Compound, Symmetry, System, Theory, Remark, Computed band gap Eg [eV], observed
In2NSb, "P3m1, No. 156", -, HSE06, -, 0.00, -
cubic perovskite lead metastannate, "Pm-3m, No. 221", -, PBE, doubtful, 1.04, "PbSnO3 (Fd-3m): band gap 2.8 eV (powder, UV-vis diffuse reflectance)"
ordered W0.5Mo0.5Si2, "C2/m, No. 12", -, PW91, -, 0.00, -
ZnLi, "R-3m, No. 166", at 1.5 GPa, PBEsol, -, 0.00, -
MgZnO2, P-4m2, -, GW (G₀W₀@PBE), -, 3.50, "MgZnO2 (alloy, P63mc): band gap 4.5 eV (film)"
InSbSe2Te, "R3m, No. 160", "(0001) biaxial strain, ε∥ = +2%, ε⊥ = 0", HSE06@PBE, "doubtful: the step to a band edge, which was taken from another method's bands, may not hold here", 0.46, -
In6ZnGeN8, "P3m1, No. 156", -, PBE, -, 0.00, -
InGa2Al3N6, P3m1, -0.8% biaxial strain in the (10-10) plane, PBE0, -, 3.17, -
ordered Sr0.5Ba0.5TiO3, "P4/mmm, No. 123", "biaxial ε∥ = -1%, (001) plane", PBE0, -, 4.05, "Sr0.5Ba0.5TiO3 (alloy, Pm-3m): band gap 3.46 eV (film, optical absorption edge)"
Al2Sc3YN6, "C2, No. 5", "biaxial ε∥ = -1%, (001) plane", HSEsol, "doubtful: the step to a band edge, which was taken from another method's bands, may not hold here", 1.54, -
Li3Cl2F, "I4/mmm, No. 139", -, HSE06@PBE, -, 7.54, -
ScGa2PO7, Cm, -, GW (G₀W₀@PBEsol), -, 6.47, -
NbTiO4, "Cmmm, No. 65", +3% uniaxial deformation along [001], RPBE, -, 0.00, -
H2O, P42nm, -, GW (G₀W₀@PBE), -, 9.01, "H2O (ice, P63/mmc): optical gap 7.4 eV (ultraviolet absorption edge)"
SnZrMg4O8, "P2/m, No. 10", "biaxial ε∥ = +1.5%, (001) plane", rev-vdW-DF2, -, 3.41, -
hafnium silicate, "P63mc, No. 186", -, HSE06@PBE, -, 6.40, HfSiO4 (amorphous): band gap 6.0 eV